Calculated properties

When Sr2GeO4 [Fddd] (-0.8% uniaxial strain along [100]) is calculated with DFT (r2SCAN), the longest O bond length in the first coordination shell is 1.770 Å and the average Poisson strain is 0.219 %.
When Si2N2O (Cmc21) is measured, the volume is 11.76 Å³/atom (diffraction). When Si2N2O (disilicon dinitride oxide) [Cmc21, No. 36] is calculated with SevenNet-0 (machine-learned potential), the cell volume per atom is 12 Å³/atom.
We ran DFT-PBEsol on BaPbSn2O6 [Amm2, No. 38] (-1% equibiaxial strain in (001)) and found that its computed band-gap energy is 1.3 eV.
We ran TPSSh on PdSeBr [C2/m, No. 12] and found that its computed band-gap energy is 1.2 eV.
When Tl2MnSiSe4 [I-42m, No. 121] is calculated with hybrid DFT (HSE06), the m_e* is 0.31 mₑ.
When Pt5Zn3 [Cmmm] (-2% uniaxial strain along [001]) is calculated with DFT (r2SCAN), the unit-cell parameter a is 7.453 Å, the lattice constant b is 8.003 Å, the c-axis lattice parameter is 3.893 Å, the crystal density is 16.76 g/cm^3, the mean NN distance is 2.655 Å and the d_min(Pt–first shell) is 2.583 Å.
We ran DD-r2SCANH on NaAgZnSnS4 [I-4, No. 82] (+3% equibiaxial strain in (100)) and found that its computed band-gap energy is 2.3 eV.
We ran MACE-MPA-0 (machine-learned potential) on ScBiO4 [Cmmm, No. 65] and found that its bulk modulus K is 141 GPa.
When PtIrNi [P3m1, No. 156] is calculated with DFT (r2SCAN), the ΔE_f is 0.1 eV per atom.
We ran HLE17 on LaRu2GeSi [I4mm, No. 107] and found that its computed band-gap energy is 0.0 eV.
We ran DFT-PBEsol on Co7Ni2Cu [P3m1, No. 156] (uniaxially strained by -2.4% along [0001]) and found that its cell volume per atom is 10 Å³/atom.
We ran DFT (r2SCAN) on Sc3HfAg4 [I4/mmm, No. 139] (ordering with I4/mmm symmetry, 42% of pairs unlike) and found that its crystal density is 7.792 g/cm^3, its mean NN distance is 2.939 Å, its unit-cell parameter a is 4.847 Å and its c-axis lattice parameter is 27.02 Å.
When ZrAlNi6 [P4/mmm, No. 123] is calculated with DFT (r2SCAN), the cell volume per atom is 12 Å³/atom.
We ran DFT-PBEsol on EuPd5 [P6/mmm] (+1% biaxial strain in the (0001) plane, other dimensions held) and found that its magnetic moment per atom is 1.1 μ_B/atom.
When ScTiMn2 [P4/mmm, No. 123] is calculated with DFT (r2SCAN) (remark: doubtful), the ΔE_f is -0.1 eV per atom.
We ran r2SCAN-L on IrSBr [Pmmn, No. 59] and found that its computed band-gap energy is 0.2 eV.